{"formula": "AlB3N2P2", "sg": "Cm", "xc": "PBEsol+D3", "remark": "doubtful", "directionally averaged hole effective mass (harmonic mean) [m0]": 0.651}
{"formula": "Al6 As4 Bi1 Sb1", "sg": "C222, #21", "xc": "DFT-PBE", "directionally averaged hole effective mass (harmonic mean) [m0]": 0.156, "excess enthalpy over a mechanical mixture of I-4m2 Al3As2Bi and I-4m2 Al3As2Sb [meV/atom]": 0.810}
{"formula": "Cl3 K1 Na2", "sg": "Immm, #71", "xc": "r2SCAN+D3(BJ)", "directionally averaged hole effective mass (harmonic mean) [m0]": 1.511, "G_VRH [GPa]": 14.20, "VRH Young's modulus [GPa]": 35.88, "VRH Poisson's ratio": 0.263, "longitudinal sound speed in the polycrystalline material [km s⁻¹]": 4.525}
{"formula": "W3S5Se", "sg": "Cm", "case": "sheet, 1 layer", "xc": "r2SCAN+D3(BJ)", "remark": "doubtful", "directionally averaged hole effective mass (harmonic mean) [m0]": 0.409}
{"formula": "S1 Se1 Sn1", "sg": "Pm, #6", "xc": "PBE+D3", "directionally averaged hole effective mass (harmonic mean) [m0]": 0.542}
{"formula": "H2 Ni1 O2", "sg": "P-3m1, #164", "case": "sheet, 3 layers thick", "xc": "DFT (LDA)", "directionally averaged hole effective mass (harmonic mean) [m0]": 1.125, "largest local magnetic moment (spin contribution) [Bohr magnetons]": 1.577}
{"formula": "N5 Sc3 Y2", "sg": "C2/m, #12", "xc": "DFT (r2SCAN)", "directionally averaged hole effective mass (harmonic mean) [m0]": 0.366}
{"formula": "Al5 As2 In1 P4", "sg": "P1, #1", "xc": "DFT-PBEsol", "directionally averaged hole effective mass (harmonic mean) [m0]": 0.289, "excess enthalpy over a mechanical mixture of Cm Al5InP6 and Cm Al5InAs6 [meV/atom]": 2.917}
{"formula": "MoO3-II", "sg": "P21/m", "case": "sheet, 2 layers", "xc": "vdW-DF-C09", "directionally averaged hole effective mass (harmonic mean) [m0]": 1.151}
{"formula": "ordered Sn0.25Ge0.5Si0.25O2", "sg": "Pm, #6", "xc": "DFT-PBEsol", "directionally averaged hole effective mass (harmonic mean) [m0]": 1.345}
{"formula": "Al3In3P5As", "sg": "P1", "xc": "DFT-PBE", "directionally averaged hole effective mass (harmonic mean) [m0]": 0.291, "excess enthalpy over a mechanical mixture of R3 In6P5As and R3 Al6P5As [meV/atom]": 12.91}
{"formula": "InBr3 (indium tribromide)", "sg": "C2/m, #12", "xc": "r2SCAN+D3(BJ)", "directionally averaged hole effective mass (harmonic mean) [m0]": 1.583}
{"formula": "ordered Sc0.75Al0.125In0.125N", "sg": "Pm, #6", "xc": "DFT-PBE", "directionally averaged hole effective mass (harmonic mean) [m0]": 0.614, "excess enthalpy over a mechanical mixture of P21/m Sc3InN4 and P21/m Sc3AlN4 [meV/atom]": 16.01}
{"formula": "Pd3P2S8 (palladium thiophosphate)", "sg": "P-3m1, #164", "case": "sheet, 2 layers thick", "xc": "PBE+D3(BJ)", "directionally averaged hole effective mass (harmonic mean) [m0]": 1.148}
{"formula": "Bi2S3 (bismuth sulphide)", "case": "sheet", "xc": "PBE+D3(BJ)", "directionally averaged hole effective mass (harmonic mean) [m0]": 0.853}
{"formula": "Al5 As6 Ga2 P1", "sg": "Cm, #8", "xc": "DFT-PBE", "directionally averaged hole effective mass (harmonic mean) [m0]": 0.204}
{"formula": "S1 Se1 W1", "sg": "R3m, #160", "case": "sheet, thickness 1 layer", "xc": "DFT-PBEsol", "directionally averaged hole effective mass (harmonic mean) [m0]": 0.450}
{"formula": "alpha-germanium(II) selenide", "sg": "Pnma, #62", "case": "sheet, thickness 1 layer", "xc": "r2SCAN+rVV10", "directionally averaged hole effective mass (harmonic mean) [m0]": 0.225}
{"formula": "Al5GaTe2Se4", "case": "sheet", "xc": "DFT-PBEsol", "directionally averaged hole effective mass (harmonic mean) [m0]": 0.251}
{"formula": "ordered AlAs0.25P0.75", "sg": "Cm, #8", "xc": "DFT (r2SCAN)", "directionally averaged hole effective mass (harmonic mean) [m0]": 0.415}
{"formula": "InAl2P2As", "sg": "P3m1", "xc": "DFT (LDA)", "directionally averaged hole effective mass (harmonic mean) [m0]": 0.236}
{"formula": "δ-gallium monoselenide", "sg": "P63mc, #186", "xc": "r2SCAN+D3(BJ)", "directionally averaged hole effective mass (harmonic mean) [m0]": 0.309, "observed": "GaSe (P63mc): hole mass = 1.33 m_e (film, 2 layers, in the basal plane, room-temperature ARPES)"}
{"formula": "HfTiCl8", "sg": "P2", "xc": "PBE+D3(BJ)", "remark": "doubtful", "directionally averaged hole effective mass (harmonic mean) [m0]": 2.050}
{"formula": "ordered Na0.5Li0.5TaO3", "sg": "R3, #146", "xc": "DFT (LDA)", "remark": "doubtful", "directionally averaged hole effective mass (harmonic mean) [m0]": 2.101}
{"formula": "B2 N1 P1", "sg": "Cm, #8", "xc": "DFT (r2SCAN)", "directionally averaged hole effective mass (harmonic mean) [m0]": 0.466}
{"formula": "α-ZrNI", "sg": "Pmmn", "case": "sheet, 2 layers", "xc": "PBE+D3(BJ)", "directionally averaged hole effective mass (harmonic mean) [m0]": 0.294}
{"formula": "ordered Cd0.125Hg0.125Zn0.75Se", "sg": "Cm, #8", "xc": "DFT-PBE", "directionally averaged hole effective mass (harmonic mean) [m0]": 0.196, "excess enthalpy over a mechanical mixture of P3m1 CdZn3Se4 and P3m1 HgZn3Se4 [meV/atom]": 0.026}
{"formula": "ordered WSe1.5Te0.5", "sg": "C2/m, #12", "xc": "DFT-PBE", "directionally averaged hole effective mass (harmonic mean) [m0]": 0.949}
{"formula": "Zn3Cd2HgS6", "sg": "P1", "xc": "DFT-PBE", "directionally averaged hole effective mass (harmonic mean) [m0]": 0.331, "excess enthalpy over a mechanical mixture of Cm ZnHgS2 and Cm ZnCdS2 [meV/atom]": 0.568}
{"formula": "Mo1 S5 Te1 W2", "sg": "Cm, #8", "case": "sheet, 2 layers thick", "xc": "GLLB-SC", "directionally averaged hole effective mass (harmonic mean) [m0]": 1.397}
{"formula": "BiSbTe3", "sg": "R3m", "case": "sheet, 1 layer", "xc": "PBE+D3(BJ)", "directionally averaged hole effective mass (harmonic mean) [m0]": 0.376}
{"formula": "trisodium oxybromide antiperovskite", "xc": "PW91", "directionally averaged hole effective mass (harmonic mean) [m0]": 1.506}